First-principles data

Crystal & Space group & System & Method & Volume [Å³/atom] & experimental value \\
\hline
EuAu$_5$ intermetallic & P6/mmm & - & DFT (PBEsol) & 20.3 & volume 20.53 Å³/atom (diffraction) \\
rock-salt NbC & - & - & DFT (PBE) & 11.3 & volume 11.16 Å³/atom (diffraction) \\
Mo$_2$W$_2$Se$_3$Te$_5$ & Pm & +1.5% (001) biaxial strain & r2SCAN+D3(BJ) & 24.4 & - \\
Al$_2$Ga$_3$As$_3$Sb$_2$ & I-4m2 & under 3 GPa pressure & DFT (PBEsol) & 24.5 & - \\